Simulation summary

We ran RPBE on AlB2-type VB2 and found that its single-crystal elastic constant C33 is 464 GPa, its single-crystal elastic constant C44 is 213 GPa and its single-crystal elastic constant C66 is 272 GPa. We ran r²SCAN+rVV10 on Pb2KCl5 (space group P2_1/c) (remark: it relaxed far from the starting structure) and found that its single-crystal elastic constant C33 is 42.1 GPa, its single-crystal elastic constant C44 is 13.7 GPa and its single-crystal elastic constant C66 is 17.8 GPa. Measurements on RbI (Fm-3m) find a C44 of 2.9 GPa (rocksalt, low-temperature limit). When rock-salt RbI (space group Fm-3m) is calculated with DFT-HSE06, the single-crystal elastic constant C33 is 23.2 GPa, the single-crystal elastic constant C44 is 3.1 GPa and the single-crystal elastic constant C66 is 3.1 GPa. We ran LAK on hexagonal CrH (space group P63/mmc) and found that its single-crystal elastic constant C33 is 159 GPa, its single-crystal elastic constant C44 is 91.3 GPa and its single-crystal elastic constant C66 is 87.9 GPa. When α-BiB3O6 is calculated with BEEF-vdW, the single-crystal elastic constant C33 is 116 GPa, the single-crystal elastic constant C44 is 13.2 GPa and the single-crystal elastic constant C66 is 66.6 GPa. When diaspore (AlO2H) (space group Pnma) is calculated with DFT-HSE06, the single-crystal elastic constant C33 is 259 GPa, the single-crystal elastic constant C44 is 99.3 GPa and the single-crystal elastic constant C66 is 130 GPa. We ran HSE06+D3 on Ti3SiC2 (space group P6_3/mmc) and found that its single-crystal elastic constant C33 is 437 GPa, its single-crystal elastic constant C44 is 199 GPa and its single-crystal elastic constant C66 is 170 GPa. In experiments on Al2ZnO4 (Fd-3m), the C44 is 139 GPa (spinel, single crystal, 298 K, Brillouin scattering). We ran HSEsol on gahnite (Al2ZnO4) and found that its single-crystal elastic constant C33 is 318 GPa, its single-crystal elastic constant C44 is 153 GPa and its single-crystal elastic constant C66 is 153 GPa. We ran optB88-vdW on szomolnokite (FeSO4·H2O) (space group C2/c) and found that its single-crystal elastic constant C33 is 70.6 GPa, its single-crystal elastic constant C44 is 25.9 GPa and its single-crystal elastic constant C66 is 26.7 GPa. When spinel-type K2CdC4N4 is calculated with r²SCAN+rVV10, the single-crystal elastic constant C33 is 22.8 GPa, the single-crystal elastic constant C44 is 1.8 GPa and the single-crystal elastic constant C66 is 1.8 GPa. We ran RPBE on triclinic WCuO4 (remark: it relaxed far from the starting structure) and found that its single-crystal elastic constant C33 is 137 GPa, its single-crystal elastic constant C44 is 49.8 GPa and its single-crystal elastic constant C66 is 49.6 GPa. When YbAs (Fm-3m) is measured, the C44 is 47 GPa (NaCl structure, single crystal, Brillouin scattering). When YbAs (space group Fm-3m) is calculated with optB88-vdW, the single-crystal elastic constant C33 is 152 GPa, the single-crystal elastic constant C44 is 17.7 GPa and the single-crystal elastic constant C66 is 17.7 GPa. We ran vdW-DF-cx on Mn4Be3Si3O12S (space group P-43n) and found that its single-crystal elastic constant C33 is 155 GPa, its single-crystal elastic constant C44 is 49.6 GPa and its single-crystal elastic constant C66 is 49.6 GPa. Experimentally, CaCO3 (R-3c) has a C33 of 85.57 GPa (calcite, single crystal, 300 K), a C44 of 34.2 GPa (calcite, single crystal, 298 K) and a C66 of 43.3 GPa (calcite, single crystal). When calcite CaCO3 (space group R-3c) is calculated with vdW-DF2, the single-crystal elastic constant C33 is 85.4 GPa, the single-crystal elastic constant C44 is 34.1 GPa and the single-crystal elastic constant C66 is 47.1 GPa. Experimentally, NbO2 (I41/a) has a C33 of 388 GPa (low-temperature phase (distorted rutile), at low temperature), a C44 of 94 GPa (single crystal, 293 K) and a C66 of 57 GPa (single crystal, 293 K). When body-centered tetragonal NbO2 (space group I4_1/a) is calculated with vdW-DF2, the single-crystal elastic constant C33 is 322 GPa, the single-crystal elastic constant C44 is 85.9 GPa and the single-crystal elastic constant C66 is 53.1 GPa. Experiment gives ZrN (Fm-3m) a C44 of 138 GPa (295 K, neutron scattering). We ran HSE06+D3 on rock-salt ZrN (space group Fm-3m) and found that its single-crystal elastic constant C33 is 645 GPa, its single-crystal elastic constant C44 is 136 GPa and its single-crystal elastic constant C66 is 136 GPa. When post-perovskite PtCaO3 is calculated with revPBE, the single-crystal elastic constant C33 is 278 GPa, the single-crystal elastic constant C44 is 54.2 GPa and the single-crystal elastic constant C66 is 61.5 GPa. When orthorhombic PbCsBr3 is calculated with RPBE, the single-crystal elastic constant C33 is 19.9 GPa, the single-crystal elastic constant C44 is 5.1 GPa and the single-crystal elastic constant C66 is 5.7 GPa. Experiment gives CaO (Fm-3m) a C44 of 80.03 GPa (single crystal, 300 K, resonant ultrasound spectroscopy). We ran PBE0 on rock-salt CaO (space group Fm-3m) and found that its single-crystal elastic constant C33 is 222 GPa, its single-crystal elastic constant C44 is 81.0 GPa and its single-crystal elastic constant C66 is 81.0 GPa. We ran BEEF-vdW on BaSO4 (space group Pnma) and found that its single-crystal elastic constant C33 is 87.0 GPa, its single-crystal elastic constant C44 is 7.3 GPa and its single-crystal elastic constant C66 is 17.7 GPa. When Mo2BC (space group Cmcm) is calculated with BEEF-vdW, the single-crystal elastic constant C33 is 552 GPa, the single-crystal elastic constant C44 is 172 GPa and the single-crystal elastic constant C66 is 177 GPa. As measured, Bi2Te3 (R-3m) has a C33 of 52 GPa (Brillouin scattering near the c axis), a C44 of 27.38 GPa (single crystal, 300 K, sound velocity) and a C66 of 23.35 GPa (single crystal, 300 K, sound velocity). We ran DFT (LDA) on rhombohedral Bi2Te3 (space group R-3m) and found that its single-crystal elastic constant C33 is 52.7 GPa, its single-crystal elastic constant C44 is 36.2 GPa and its single-crystal elastic constant C66 is 29.6 GPa. Measurements on RbCl (Fm-3m) find a C44 of 4.7 GPa (295 K). We ran PBE+D3 on rock-salt RbCl (space group Fm-3m) and found that its single-crystal elastic constant C33 is 39.7 GPa, its single-crystal elastic constant C44 is 4.6 GPa and its single-crystal elastic constant C66 is 4.6 GPa. Experiment gives PbF2 (Fm-3m) a C44 of 20.8 GPa (at room temperature, on a single crystal). We ran r²SCAN0 on β-PbF2 and found that its single-crystal elastic constant C33 is 117 GPa, its single-crystal elastic constant C44 is 24.9 GPa and its single-crystal elastic constant C66 is 24.9 GPa.